Calculated properties

PBEsol+SOC run on bcc barium metal finished: mean density of states in a window of roughly ±0.2 eV centred on E_F = 1.240 states/eV per atom, mean magnitude of the group velocity on the Fermi surface = 3.708 10⁵ m/s
rev-vdW-DF2 run on B1 magnesium sulphide finished: hole effective mass (harmonic mean over directions) = 0.500 m₀
r2SCAN run on AlIn₂P₂Sb in I4̄m2, tetragonal finished: electron effective mass m* = 0.10 m₀
PBEsol run on Ni₂Pt₃ in P3̄m1, trigonal (remark: without LO-TO splitting) finished: maximum zone-center phonon frequency (no LO-TO splitting) = 268 cm-1
PBE run on ordered Mg₀.₅Zn₀.₅Te in P6₃mc, hexagonal finished: electron effective mass m* = 0.11 m₀
PET-OMAD-S (machine-learned potential) run on niobium metal (Nb) in Im3̄m, cubic, under uniaxial strain of -2% in the [110] direction finished: volume = 17.5 Å³ per atom; vs experiment: unstrained Nb (Im-3m): volume 18.07 Å³/atom (diffraction)
PBEsol run on CrB-type calcium monosilicide finished: unit-cell parameter a = 4.469 Å, unit-cell parameter b = 10.66 Å, c = 3.864 Å, ρ = 2.459 g cm⁻³, nearest-neighbor distance averaged over all atoms = 2.739 Å, min. Ca–1NN distance = 3.048 Å; vs experiment: a = 4.59, b = 10.795, c = 3.91 Å (diffraction, on the paper's own axes), density 2.32 g/cm³ (orthorhombic)
PBEsol run on AlYN₂ in P3m1, trigonal finished: static dielectric constant = 12.2